Computed values

formula & symmetry & system & method & remark & result & experiment \\
\hline
scandium lead bismuth sulfide ScPb$_{2}$BiS$_{6}$ & Fm-3m & - & r²SCAN & - & calculated band gap 0.00 eV & - \\
ScB7P8 & Pmm2 & - & rev-vdW-DF2 & - & formation energy 0.11 eV per atom & - \\
ScCu2InO4 & C2/m & -4.5% biaxial strain in the (010) plane & PBEsol & - & longest distance from In to its first shell of neighbours 2.153 Å; strain normal to the (010) plane 4.938 % & - \\
silver gallium oxide AgGaO$_{2}$ & I-42d & - & revPBE+D3(BJ) & doubtful & density of states within about 0.2 eV of the Fermi level 0.025 states/eV per atom & - \\
scandium gallium aluminum nitride Sc$_{3}$GaAl$_{2}$N$_{6}$ & P3m1 & - & PBEsol & - & density 3.811 g/cm³; mean distance to the nearest neighbour 1.962 Å; lattice constant a 3.320 Å; lattice constant c 31.27 Å; mean distance from the Sc site to its 4 nearest neighbours 2.053 Å & - \\
SrGaGeH & P3m1 & - & PBEsol & - & hole mass (harmonic mean over directions) 0.214 m_e; shear modulus (Hill average) 42.74 GPa; Young's modulus (Hill average) 100.9 GPa; elastic constant C11 141.9 GPa; elastic constant C12 33.04 GPa & - \\
cubic perovskite CsHgF$_{3}$ & Pm-3m & - & PBE+D3(BJ) & doubtful: it includes the strain energy of another functional's geometry & formation energy -2.07 eV per atom & - \\
strontium manganese arsenide SrMn$_{2}$As$_{2}$ & P-3m1 & with the lattice vectors of SrMn$_{2}$P$_{2}$ & PBEsol & - & magnetic moment 0.75 μB per atom & - \\
cesium silver fluoride CsAgF$_{3}$ & I4/mcm & -1.2% biaxial strain parallel to (100) & PET-OMat-S (machine-learned potential) & - & energy relative to the unstrained cell 1.241 meV/atom; mean in-plane stress, positive in tension -0.896 GPa & - \\
Ti6CN5 & P2/m & - & WC & - & calculated band gap 0.00 eV & - \\
B3AlIn2N6 & P31m & - & PBEsol & - & density 5.372 g/cm³; mean distance to the nearest neighbour 1.682 Å; lattice constant a 5.156 Å; lattice constant c 5.009 Å; mean distance from the B site to its 4 nearest neighbours 1.722 Å & - \\
Heusler MnRh$_{2}$Ge & Fm-3m & - & PBE & - & density 9.868 g/cm³; mean distance to the nearest neighbour 2.631 Å; lattice constant a 6.077 Å; mean distance from the Rh site to its 8 nearest neighbours 2.631 Å & a = 5.993 Å (L21, 298 K) \\
TiRh intermetallic & R-3m & - & PBEsol & - & density of states within about 0.2 eV of the Fermi level 0.979 states/eV per atom; mean Fermi velocity 4.299 10⁵ m/s; energy relative to the P-6m2 structure -23.13 meV/atom & - \\
SnReSe$_{2}$Te$_{2}$ & Pm & P = 4.5 GPa & r²SCAN+rVV10 & - & calculated band gap 0.00 eV & - \\
orthorhombic Cs2PtCl3F3 & Fmm2 & - & r²SCAN+D3(BJ)+SOC & - & calculated band gap 2.18 eV & - \\
FeCoNi$_{2}$ intermetallic & Pmm2 & - & PBEsol & - & density of states within about 0.4 eV of the Fermi level 0.844 states/eV per atom; spin polarisation near the Fermi level -46.93 %; largest spin moment on one atom 2.748 μB & - \\
cubic SrTiO3 & Pm-3m & - & WC & - & electron effective mass 0.53 electron masses & electron mass 1.5 mₑ (a cyclotron mass, at a low temperature, by quantum oscillations, on electron-doped single crystals) \\
calcite-type TiBO$_{3}$ & - & - & r²SCAN & - & magnetic moment 0.20 μB per atom & - \\
trigonal Ga4TeSeS2 & No. 156 & - & PET-MAD-S 1.6+D3(BJ) (machine-learned potential) & without LO-TO splitting & highest zone-center phonon 335 cm⁻¹ & - \\
MgO & Fm-3m & - & PBEsol & - & density 3.571 g/cm³; mean distance to the nearest neighbour 2.108 Å; lattice constant a 4.216 Å; mean distance from the Mg site to its 6 nearest neighbours 2.108 Å & density 3.58 g/cm³ (Irtran 5), a = 4.21 Å (rock-salt, 298 K) \\
Sb & I4$_{1}$/amd & - & TPSS & - & density of states within about 0.4 eV of the Fermi level 0.538 states/eV per atom & - \\
lithium mercury iodide Li$_{2}$HgI$_{4}$ & I-4 & - & PBE & - & hole mass (harmonic mean over directions) 0.794 m_e & - \\
RhPd & R-3m & +2.25% biaxial strain in the (0001) plane & PBEsol & doubtful & energy relative to the unstrained cell 18.48 meV/atom & - \\
AuIn4 & Ccce & +3% shear strain between [001] and [010] & r²SCAN & - & density of states within about 0.2 eV of the Fermi level 0.375 states/eV per atom; energy relative to the unstrained cell 0.255 meV/atom; shear stress 0.223 GPa & - \\
Ga$_{3}$Al$_{2}$As$_{2}$Sb$_{3}$ & Cm & - & PBE0@PBE & - & calculated smallest direct gap 1.618 eV & - \\
InSbSe$_{3}$ & R3m & -1.5% biaxial strain parallel to (0001) & MACE-MPA-0+D3(BJ) (machine-learned potential) & - & volume 25.1 Å³ per atom & - \\
Al$_{2}$NP & R3m & +1% uniaxial deformation along [1-100] & PBEsol & - & volume 15.0 Å³ per atom & - \\
NiAs-type FeS & P6$_{3}$/mmc & with the lattice vectors of FeSe & MS2 & - & calculated band gap 0.00 eV & unstrained FeS (hexagonal troilite, P-62c): band gap 0.04 eV \\
potassium cobalt selenide K$_{2}$CoSe$_{2}$ & Ibam & nonmagnetic calculation & PBEsol & - & density of states within about 0.4 eV of the Fermi level 1.030 states/eV per atom; energy relative to the ferromagnetic start 243.6 meV per Co atom & - \\
wolframite-type FeWO$_{4}$ & - & +1.6% uniaxial deformation along [001] & PET-OMat-S (machine-learned potential) & - & energy relative to the unstrained cell 1.640 meV/atom; uniaxial stress, positive in tension 2.801 GPa & - \\
gadolinium scandium oxide GdScO$_{3}$ & Pnma & -0.5% biaxial strain parallel to (001) & rigid-ion Morse (force field) & - & energy relative to the unstrained cell 0.585 meV/atom; mean in-plane stress, positive in tension -1.491 GPa & - \\
titanium molybdenum tantalum selenide TiMo$_{2}$TaSe$_{8}$ & Pmm2 & - & GFN1-xTB (tight binding) & doubtful: it relaxed to a cell whose proportions differ from the given one's by over 8% & volume 19.6 Å³ per atom & - \\